DFT results

[vdW-DF-C09] beta-O5V2, (001) plane strained biaxially by +2%: calculated lowest direct band-gap energy E_dir = 1.705 eV; vs experiment: unstrained O5V2 (Pmmn): smallest direct gap = 2.3 eV (powder, diffuse reflectance)
[B3LYP] O4Sn2Zr [No. 135], at the lattice parameters of Sn2TiO4: calculated lowest direct band-gap energy E_dir = 2.962 eV, c11 = 93.75 GPa, c12 = 96.60 GPa, c13 = 52.37 GPa, c33 = 220.5 GPa, c44 = 19.96 GPa
[LDA (VWN)] InNb2Rh2Sb [No. 122]: calculated lowest direct band-gap energy E_dir = 0.247 eV
[B3PW91] InN [No. 136], (001) plane strained biaxially by -1%: calculated lowest direct band-gap energy E_dir = 1.138 eV; vs experiment: unstrained InN (P63mc): band gap = 0.7 eV (300 K, direct)
[DFT-PBEsol] In2Ti2O7 [C2/m], +2% biaxial strain in the (001) plane: calculated lowest direct band-gap energy E_dir = 3.021 eV
[HSE12] Bi7SbSe12 [No. 6]: calculated lowest direct band-gap energy E_dir = 1.751 eV
[GW (G₀W₀@HSE06)] Br2La2Si [No. 164]: calculated lowest direct band-gap energy E_dir = 0.854 eV
[DFT-HSE06] Mg3Se2Te [No. 71], (010) plane strained biaxially by -2%: calculated lowest direct band-gap energy E_dir = 1.669 eV, hole effective mass m_h* harmonically averaged over directions = 0.420 m_0, total energy per atom referenced to zero strain = 7.785 meV/atom, mean in-plane normal stress in the tension-positive convention = -2.914 GPa
[MS2] O8PSbSrZr [No. 8]: calculated lowest direct band-gap energy E_dir = 3.522 eV
[DFT-HSE06] AsGa6P2Sb3 [No. 156]: calculated lowest direct band-gap energy E_dir = 0.282 eV
[DFT-HSE06] 2H-BaNiO3, +2% biaxial strain in (11-20), no Poisson relaxation: calculated lowest direct band-gap energy E_dir = 3.251 eV, total energy per atom referenced to zero strain = 7.465 meV/atom, mean in-plane normal stress in the tension-positive convention = 4.636 GPa
[DFT-r2SCAN] CCuN [No. 183]: calculated lowest direct band-gap energy E_dir = 1.802 eV
[DFT (LDA)] CdH12O9Te [No. 146], pressurized to 4.5 GPa: calculated lowest direct band-gap energy E_dir = 4.475 eV
[DFT-HSE06] K2O7PbSi2Sr [No. 143], at the lattice parameters of K2SrPbGe2O7: calculated lowest direct band-gap energy E_dir = 4.821 eV, median optical transition energy = 10.72 eV
[EV93] Cs2LiRhF6 [P-3m1], +1% uniaxial strain along [11-20]: calculated lowest direct band-gap energy E_dir = 2.515 eV
[DFT-HSE06] tetragonal GeO2: calculated lowest direct band-gap energy E_dir = 3.820 eV; vs experiment: band gap = 4.68 eV (rutile)
[HSE12] AgCNSe [Pnnm], +2.4% biaxial strain in the (010) plane: calculated lowest direct band-gap energy E_dir = 3.436 eV
[evGW@r²SCAN] HfO2 [Pbcn], +1.5% uniaxial strain along [001]: calculated lowest direct band-gap energy E_dir = 7.318 eV; vs experiment: unstrained HfO2 (phase not stated): smallest direct gap = 5.9 eV
[PBEsol0] GeP4Pd2Si5 [No. 1]: calculated lowest direct band-gap energy E_dir = 1.805 eV
[r²SCAN0] Sc2YAlN4 [P4mm]: calculated lowest direct band-gap energy E_dir = 2.001 eV
[SCAN0] BiCu2O2Se2Y [No. 35]: calculated lowest direct band-gap energy E_dir = 2.844 eV
[PBE0] La2O3 [Pnma], +1% biaxial strain in the (100) plane, other dimensions held: calculated lowest direct band-gap energy E_dir = 4.834 eV; vs experiment: La2O3 (C-form, Ia-3): optical gap = 5.6 eV (film, onset of strong absorption, UV absorption edge)
[DD-r²SCANH] PSbSr3 [No. 59]: calculated lowest direct band-gap energy E_dir = 1.683 eV, median optical transition energy = 4.053 eV
[DFT-HSE06] O5SSc2 [No. 1], pressurized to 5 GPa: calculated lowest direct band-gap energy E_dir = 5.478 eV